* La3Ga2 [I4/mmm]: r²SCAN+SOC mean atomic volume 28.4 Å³ per atom
* GaN (gallium(III) nitride) [R3m], +1.6% biaxial strain in the (0001) plane: GFN1-xTB (tight binding) mean atomic volume 13.2 Å³ per atom [measured: unstrained GaN (P63mc): volume 11.52 Å³/atom (diffraction)]
* BaCuZnGa2 [I-4m2]: r²SCAN+SOC mean atomic volume 21.2 Å³ per atom
* YNiHgGe2 [I-4m2], +1.5% biaxial strain in the (001) plane: MACE-MPA-0 (machine-learned potential) mean atomic volume 19.6 Å³ per atom
* Bi2O2Te [I4/mmm], +1.6% biaxial strain in the (001) plane: DFT-PBEsol mean atomic volume 20.2 Å³ per atom
* RuPt2Ag [P4/mmm]: PET-OMAD-S (machine-learned potential) mean atomic volume 14.9 Å³ per atom
* CaMg2Sb2 [P-3m1]: PET-OMAD-S (machine-learned potential) mean atomic volume 27.7 Å³ per atom [measured: volume 28.51 Å³/atom (diffraction)]
* InAlAsSb [Pmm2], at 2 GPa: DFT-PBEsol mean atomic volume 27.5 Å³ per atom
* Ga2SiS [I-42d], -1% uniaxial strain along [100]: DFT-r2SCAN mean atomic volume 21.4 Å³ per atom
* Ba2Cu [P-3m1]: HISS+SOC mean atomic volume 51.0 Å³ per atom
* body-centered cubic niobium metal, +2% biaxial strain in the (001) plane: EAM (force field) mean atomic volume 18.5 Å³ per atom [measured: unstrained Nb (Im-3m): volume 18.07 Å³/atom (diffraction)]
* beta-beryllia, +1.2% biaxial strain in the (001) plane: DFT-PBEsol mean atomic volume 7.3 Å³ per atom [measured: unstrained BeO (P42/mnm): volume 6.97 Å³/atom (diffraction)]
* defect chalcopyrite zinc selenogallate [I-4]: DFT-r2SCAN mean atomic volume 24.2 Å³ per atom
* BaSrPtZn [R3m]: DFT-PBEsol mean atomic volume 33.8 Å³ per atom
* Zr3N2 [R-3m]: OFR2 mean atomic volume 14.4 Å³ per atom
* ZnPt [Pm-3m]: PET-OMAD-S (machine-learned potential) mean atomic volume 13.9 Å³ per atom [measured: ZnPt (P4/mmm): volume 14.40 Å³/atom (diffraction)]
* CaSeS [Cmcm]: HSE06+D3 mean atomic volume 25.2 Å³ per atom
* ordered IrAsSe0.75S0.25 [R3]: DFT-PBEsol mean atomic volume 17.1 Å³ per atom
* Mg7In [Fm-3m]: DFT-PBEsol mean atomic volume 22.5 Å³ per atom
* TiAl3-type Pd3In [I4/mmm], at 7.5 GPa: DFT-PBEsol mean atomic volume 15.0 Å³ per atom
* MoInO4 [I41md]: HSE12 mean atomic volume 12.0 Å³ per atom
* Ir2RhCu [Pmm2]: DFT-PBEsol mean atomic volume 13.3 Å³ per atom
* Ti3ZnAl2 [P4/mmm]: DFT-r2SCAN mean atomic volume 15.7 Å³ per atom
* ordered Cs0.5Rb0.5BrF [I4mm], at 1 GPa: B3LYP+SOC mean atomic volume 29.5 Å³ per atom